| compound | space group | system | method | largest local spin magnetic moment μ$_{spin}$ [μB] | observed |
|---|---|---|---|---|---|
| PtV$_2$Nb$_2$O$_9$ | Cmc2$_1$ | - | DFT (r2SCAN) | 1.810 | - |
| BaCo3Ru4O12 | Im-3 | - | PBE+U | 2.460 | - |
| CdCl2-type NiCl$_2$ | R$\bar{3}$m | +1% (0001) biaxial strain | DFT (r2SCAN) | 1.604 | unstrained NiCl2 (R-3m): ordered moment 2.11 μB (for Ni) |
| calcite-type CoCO$_3$ | - | FM | TPSS | 2.654 | - |